Formula  Symmetry  System  Theory  Remark  Calculated Eg [eV]  lab value
Cs2CaI4  I4/mmm  +0.8% biaxial strain in the (001) plane  DD-r2SCANH  -  6.27  -
HfNb2  P-62m  -  DFT (r2SCAN)  -  0.00  -
CsNdO2  R-3m  at 4 GPa  hybrid DFT (HSE06)  -  3.12  -
Ti3Ge5As  C2  -  HISS  -  0.00  -
MgV2S2O4  C2/m  -  PBEsol+DMFT  -  1.26  -
CsBrF  I4/mmm  -  DD-r2SCANH  -  5.79  -
MgIr2In  P4/mmm  -  rMS-RPBEl  -  0.00  -
PtS  P42/mmc  -0.5% uniaxial strain along [100]  GFN1-xTB (tight binding)  -  0.00  unstrained PtS (P42/mmc): band gap 0.64 eV (thermal gap)
niobium monosulfide  P-6m2  +2% biaxial strain in the (10-10) plane, other dimensions held  DFT (r2SCAN)  -  0.00  -
trichromium silicide  Fm-3m  -1.6% uniaxial strain along [001]  r2SCAN-L  doubtful  0.00  unstrained Cr3Si (A15, Pm-3n): band gap 0 eV (metallic, no gap)
zinc diphosphide  P63/mmc  -  DFT (r2SCAN)  -  0.00  ZnP2 (P41212): band gap 2.14 eV (300 K, indirect absorption edge)
MnAu4  I4/m  on the lattice of TiAu4  hybrid DFT (HSE06)  -  0.00  -